Computed values

According to RPA@r2SCAN, ZrGe2 (space group P4/nmm) has a total-energy difference E − E_P6222 of 139.2 meV atom⁻¹.

According to EV93, rhombohedral copper niobium vanadium oxide (Cu$_{2}$NbVO$_{6}$) (space group R3, #146) (remark: doubtful) has a harmonic mean of the directional hole effective masses of 3.632 m_e.

At the SCAN+rVV10 level, hexagonal intermetallic LaPdIn (space group P$\bar{6}$m2, #187) shows a ΔH$_{f}$ of -0.83 eV atom⁻¹.

According to HSE06, orthorhombic hafnium titanium chromium nitride (Hf$_{2}$TiCrN$_{4}$) (space group Pmm2, #25) (+1.6% (100) biaxial strain, out-of-plane dimension fixed) has a calculated electronic band gap of 0.00 eV.

At the B1WC level, monoclinic TaNb$_{2}$Se$_{6}$H$_{3}$ (space group Cc, #9) shows a calculated electronic band gap of 2.29 eV.

At the LDA level, SbInPAs (space group R3m) (at 2 GPa) shows a calculated electronic band gap of 0.00 eV.

According to r2SCAN+D3(BJ), triclinic C$_{10}$H$_{6}$Br$_{2}$AgI$_{4}$N$_{2}$ (space group P$\bar{1}$, #2) has a largest Br–ligand distance in the first coordination shell of 2.615 Å.

At the PBEsol level, hexagonal intermetallic Pd$_{3}$Co (space group P6$_{3}$/mmc, #194) (+1.5% (0001) biaxial strain, out-of-plane dimension fixed) shows a strain energy per atom of 8.498 meV atom⁻¹ and an average in-plane stress (tensile positive) of 6.298 GPa.

At the EAM (force field) level, tetragonal intermetallic Pd$_{4}$Ni (space group I4/mmm, #139) shows a lowest ω$_{opt}$(Γ) (< 0 if imaginary) of 82.23 cm⁻¹.

At the vdW-DF2 level, tetragonal rhodium cobalt germanide (Rh$_{2}$CoGe) (space group I4/mmm, #139) shows a DOS within ~0.2 eV of E$_{F}$ of 0.995 states/eV per atom, an average Fermi velocity of 2.658 10⁵ m/s, a spin polarization ratio near the Fermi energy of -36.53 % and a maximum local spin moment of 1.659 μ_B.

At the PBEsol level, tetragonal K$_{2}$LiAg$_{3}$V$_{2}$O$_{8}$ (space group P$\bar{4}$, #81) ((001) in-plane biaxial strain of -2%) shows a mean atomic volume of 14.4 Å³ per atom.

According to r2SCAN+SOC, tetragonal intermetallic Mo$_{3}$Au$_{2}$ (space group I4/mmm, #139) has a DOS within ~0.2 eV of E$_{F}$ of 0.671 states/eV per atom.

At the PET-OMat-S (machine-learned potential) level, tetragonal strontium rhodium cobalt silicide (Sr$_{2}$RhCoSi$_{2}$) (space group P$\bar{4}$m2, #115) shows a ΔH$_{f}$ of -0.61 eV atom⁻¹.

According to PET-OMat-S (machine-learned potential), tetragonal aluminum tantalum carbide (Al$_{4}$TaC$_{5}$) (space group I4/m, #87) has a ΔH$_{f}$ of 0.23 eV atom⁻¹.

According to v2-sregTM, cubic barium titanium tantalum oxide (Ba$_{2}$TiTaO$_{6}$) (space group Fm$\bar{3}$m, #225) has an optical reflectivity at a wavelength of 589 nm of 7.362 %, a refractive index n (λ = 589 nm) of 1.737, an extinction coefficient at 589 nm of 0.097, a refractive index n (λ = 193 nm) of 1.990 and an extinction coefficient at 193 nm of 0.941.

According to Stillinger-Weber (force field), monoclinic cadmium mercury zinc telluride (CdHgZn$_{6}$Te$_{8}$) (space group Cm, #8) ([010] axis strained uniaxially by +3%) has a strain energy per atom of 5.052 meV atom⁻¹ and a uniaxial stress σ (positive in tension) of 1.855 GPa.

At the r2SCAN+D3(BJ) level, trigonal Zr$_{3}$Se$_{2}$Te$_{4}$ (space group P$\bar{3}$m1, #164) ((0001) in-plane biaxial strain of -1.5%) shows a strain perpendicular to the (0001) plane of 0.757 %.

According to HSE06, tetragonal Ti$_{2}$IrPtCu$_{2}$Al$_{2}$ (space group P$\bar{4}$m2, #115) has a calculated electronic band gap of 0.00 eV.

According to rigid-ion Morse (force field), tetragonal SrSnO$_{3}$ (space group I4/mcm, #140) ([110] axis strained uniaxially by -1.2%) has a mean atomic volume of 13.3 Å³ per atom. When unstrained SrSnO3 (Pnma) is measured, the volume is 13.13 Å³/atom (diffraction).

According to HSE06+D3(BJ), triclinic C$_{16}$H$_{10}$HgN$_{4}$O$_{2}$ (space group P$\bar{1}$, #2) (external pressure of 3 GPa) has a calculated electronic band gap of 2.32 eV.

According to PBEsol, orthorhombic intermetallic WCo$_{5}$Pd$_{2}$ (space group Fmmm, #69) has a calculated density of 11.97 g/cm³, an average nearest-neighbor distance ⟨d$_{NN}$⟩ of 2.489 Å, an a of 5.174 Å, a lattice constant b of 7.062 Å, a unit-cell edge length c of 10.50 Å and a mean distance between the cobalt site and the 12 closest atoms of 2.563 Å.

At the r2SCAN level, rhombohedral magnesium titanium gallium oxide (Mg$_{2}$Ti$_{3}$GaO$_{8}$) (space group R$\bar{3}$m, #166) (at the lattice parameters of Mg$_{2}$Al$_{3}$GaO$_{8}$) shows a DOS within ~0.4 eV of E$_{F}$ of 0.415 states/eV per atom.

According to rigid-ion Morse (force field), rhombohedral Zn$_{2}$SnSiO$_{6}$ (space group R3, #146) has a C$_{44}$ of 88.97 GPa, a Poisson's ratio ν$_{H}$ in the Hill approximation of 0.308, a longitudinal sound speed in the polycrystalline material of 7.414 km s⁻¹, a S-wave velocity of the polycrystalline material of 3.905 km s⁻¹ and a θ$_{D}$ from elastic constants of 606.2 K.

At the PET-OMAD-S+D3(BJ) (machine-learned potential) level, In5P2AsSb2 (space group I-4m2) (remark: without LO-TO splitting) shows a highest phonon wavenumber at q = 0 (without LO–TO splitting) of 305 cm⁻¹.